C16H11N3 (P-1): theory against experiment

Volume: calculated: r2SCAN+D3(BJ) 9.502 Å³/atom; r2SCAN+rVV10 9.44 Å³/atom; HSE06+D3 9.797 Å³/atom; rVV10 9.498 Å³/atom | expt.: 9.89 Å³/atom (293 K, diffraction)